We ran rev-vdW-DF2 on a substitutional B impurity (B_C) (site 1 of 2) in graphite (C) in P6_3/mmc, #194 (substituted fraction x = 1/36) and found that its a-axis length is 2.477 angstrom, its unit-cell parameter c is 6.607 angstrom, its mean dopant-site bond length (CN = 3) is 1.484 angstrom and its volume change per atom is 0.888 %. When the (110) surface of VNbO4 in I41md (4.7 Å film) is calculated with WC, the largest atomic spin magnetic moment is 1.769 μ_B. We ran DFT (PBEsol) on LiAg in P4/mmm and found that its c-axis resistivity scaling figure of merit (ρ0λ) is 9.562 10⁻¹⁶ Ω m². When neutral interstitial S (S_i) in cubic FeCr2S4 (iron chromium sulfide) in Fd-3m, #227 (28 atoms per supercell) is calculated with r2SCAN meta-GGA, the DOS near EF (about ±0.4 eV) is 0.374 states/eV per atom, the spin polarization P close to the Fermi level is 57.77 % and the largest atomic spin magnetic moment is 3.009 μ_B. We ran SCAN on neutral antisite Si on the Ge sublattice (Si_Ge) in monoclinic GeSi2N4 in Cc, #9 (supercell size: 28 atoms, reference: pure elements) (remark: doubtful: it includes the strain energy of another functional's geometry) and found that its ΔEf is -2.7 eV. When the neutral P vacancy (V_P) (next to 3 Al and 1 In) in trigonal InAl2P3 (indium aluminum phosphide) in P3m1, #156 (supercell size: 24 atoms, reference: pure elements) is calculated with PBEsol+D3(BJ) (remark: doubtful: it includes the strain energy of another functional's geometry), the ΔEf is 3.8 eV. We ran DFT (PBE) on the (11-20) facet of hexagonal Y2Sc2Si3 (yttrium scandium silicide) in P-6m2, #187 (thickness t = 9.4 Å) and found that its WF is 3.3 eV. Measurements on Sc2O3 (Ia-3) find a volume of 11.80 Å³/atom (diffraction). When rhombohedral Sc2O3 (scandium oxide) in R-3c, #167 is calculated with DFT (PBE), the volume is 12 A^3/atom. When a (110)-oriented slab of Ga-Cu compound Ga2Cu (around 10 Å in thickness) is calculated with DFT (PBEsol), the a-axis length is 4.075 angstrom, the b-axis lattice constant is 5.762 angstrom, the mean nearest-neighbour distance is 2.487 angstrom and the vertical distance between the top and bottom atoms is 8.164 angstrom. We ran SCAN on FePdSi4 in R-3m and found that its DOS near EF (about ±0.4 eV) is 0.321 states/eV per atom. We ran r2SCAN meta-GGA on the (1 1 0) facet of orthorhombic Nb-Pt compound NbPt2 in Immm, #71 (thickness t = 9.1 Å) and found that its DOS near EF (about ±0.2 eV) is 0.563 states/eV per atom. When Ga replacing Tl (Ga_Tl) in rhombohedral Tl-Pb compound TlPb in R-3m, #166 (Ga doping level: 6.25%) is calculated with DFT-LDA, the DOS near EF (about ±0.4 eV) is 0.385 states/eV per atom. We ran DFT-LDA on hexagonal ordered Ta0.25Nb0.75N in P-6m2, #187 and found that its DOS near EF (about ±0.4 eV) is 0.116 states/eV per atom. We ran vdW-DF-C09 on the (0 0 1) facet of orthorhombic SrZnO2 (strontium zinc oxide) in Pnma, #62 (thickness t = 16.9 Å) and found that its E_vac − E_CBM is 3.0 eV. When the (11-20) surface of Al2PSb in R3m (8.3 Å film) is calculated with r2SCAN meta-GGA, the E_vac − E_CBM is 4.1 eV. When the (0 0 1) facet of tetragonal AgFeAs (silver iron arsenide) in P4/nmm, #129 (thickness t = 6.0 Å) is calculated with r2SCAN meta-GGA (remark: doubtful: it includes the strain energy of another functional's geometry), the surface energy per unit area is 0.8 J m⁻². Measurements on MoWS2Se2 (alloy, P63/mmc) find an optical gap of 1.74 eV (nanostructure, UV-Vis absorbance). We ran PBE0@PBE on monoclinic MoWS2Se2 in Pm, #6 and found that its calculated band gap is 1.9 eV. We ran r2SCAN meta-GGA on the (0 0 1) facet of monoclinic ordered Hf0.5Ti0.5O2 in P2/c, #13 (thickness t = 7.7 Å) and found that its E_vac − E_CBM is 3.6 eV. When the (010) surface of orthorhombic PtSi in Pnma (7.2 Å film) is calculated with DFT (PBEsol), the surface energy per unit area is 1.7 J m⁻². When orthorhombic GaIn4Sb3P2 in Imm2, #44 is calculated with DFT (PBEsol), the density ρ is 5.422 g cm⁻³, the mean nearest-neighbour distance is 2.565 angstrom, the a-axis length is 4.367 angstrom, the b-axis lattice constant is 21.76 angstrom, the unit-cell parameter c is 6.164 angstrom and the mean P–neighbor distance (4 nearest neighbors) is 2.531 angstrom. We ran PET-MAD-S 1.6 (machine-learned potential) on a neutral Sn-on-Zr antisite in ZrSnTe in P4/nmm (24-atom cell, from the pure elements) and found that its ΔEf is 2.7 eV. We ran DFT (PBE) on the (11-20) facet of rhombohedral GeSiCSn in R3m, #160 (thickness t = 7.5 Å) and found that its calculated band gap is 0.2 eV. We ran DFT (PBEsol) on the (1 0 0) facet of orthorhombic Ag-Cu-Pd-Sn compound AgCuPdSn in Pmn2_1, #31 (thickness t = 6.8 Å) and found that its WF is 4.7 eV. Measurements on BiFeO3 (R3c) find a volume of 12.36 Å³/atom (296 K, diffraction). We ran DFT (PBE) on rhombohedral BiFeO3 in R3c (remark: not the ground state; doubtful) and found that its volume is 13 A^3/atom.